Computed values

Q: What does GGA-PBEsol give for O substituting for N (site 6 of 8) in Ta3Nb5N8 (P3m1) (12.5% O)?
A: The near-Fermi-level density of states (DOS, window half-width ≈ 0.4 eV) is 0.215 states/eV per atom.

Q: What does GGA-PBEsol give for LuFe4Al8 (No. 139)?
A: The near-Fermi-level density of states (DOS, window half-width ≈ 0.4 eV) is 0.579 states/eV per atom, the spin polarisation near the Fermi level is -21.76 % and the largest local spin magnetic moment μ_spin is 1.351 Bohr magnetons.
As measured, it has an ordered moment of 1.3 μB (for Fe).

Q: What does r²SCAN+SOC give for La replacing Hf (La_{Hf}) in Hf2Ge (No. 140) (1 out of 16)?
A: The near-Fermi-level density of states (DOS, window half-width ≈ 0.4 eV) is 0.461 states/eV per atom.

Q: What does MS-PBEl give for Zr substituting for Y (site 1 of 3) in Y5Ag (P4/mmm) (1 in 20)?
A: The near-Fermi-level density of states (DOS, window half-width ≈ 0.4 eV) is 1.409 states/eV per atom.

Task: estimate the PBEsol+D3(BJ) result for Sn2S3Te (No. 26).
Answer: near-Fermi-level density of states (DOS, window half-width ≈ 0.4 eV) 0.151 states/eV per atom

Task: estimate the HISS result for the neutral La vacancy (V_{La}) in La2Zn5Al3 (No. 115) (40-site supercell).
Answer: near-Fermi-level density of states (DOS, window half-width ≈ 0.4 eV) 0.351 states/eV per atom

Q: What does HSE give for Ca replacing Mg (Ca_{Mg}) (next to 12 Mg) in Mg3Sc2Ru (No. 123) (1 out of 27)?
A: The near-Fermi-level density of states (DOS, window half-width ≈ 0.4 eV) is 0.341 states/eV per atom.

Task: estimate the SOGGA result for Au8ZnAl2 (P-1).
Answer: near-Fermi-level density of states (DOS, window half-width ≈ 0.4 eV) 0.242 states/eV per atom

Q: What does GGA-PBEsol give for Ge replacing Al (Ge_{Al}) in HfZrInAl (No. 99) (1 out of 8)?
A: The near-Fermi-level density of states (DOS, window half-width ≈ 0.4 eV) is 0.650 states/eV per atom.

Q: What does GGA-PBEsol give for Tl replacing In (Tl_{In}) (site 2 of 4) in RhIn5 (No. 51) (1 out of 20)?
A: The near-Fermi-level density of states (DOS, window half-width ≈ 0.4 eV) is 0.359 states/eV per atom.

Task: estimate the HSE result for Ge replacing Ir (Ge_{Ir}) in B2 IrAl (1 out of 16).
Answer: near-Fermi-level density of states (DOS, window half-width ≈ 0.4 eV) 0.141 states/eV per atom

Task: estimate the r²SCAN result for Sn replacing Al (Sn_{Al}) in La5Pd2Al (No. 69) (1 out of 4).
Answer: near-Fermi-level density of states (DOS, window half-width ≈ 0.4 eV) 1.078 states/eV per atom

Q: What does HSE12 give for As replacing P (As_{P}) in La8P3NS3 (No. 166) (1 out of 6)?
A: The near-Fermi-level density of states (DOS, window half-width ≈ 0.4 eV) is 0.498 states/eV per atom.

Task: estimate the HSE result for TaS2 (No. 166).
Answer: near-Fermi-level density of states (DOS, window half-width ≈ 0.4 eV) 0.377 states/eV per atom

Task: estimate the HSEsol result for CoAl3 (No. 194).
Answer: near-Fermi-level density of states (DOS, window half-width ≈ 0.4 eV) 0.159 states/eV per atom

Task: estimate the OFR2 result for GaAl2N2P (No. 156).
Answer: near-Fermi-level density of states (DOS, window half-width ≈ 0.4 eV) 0.048 states/eV per atom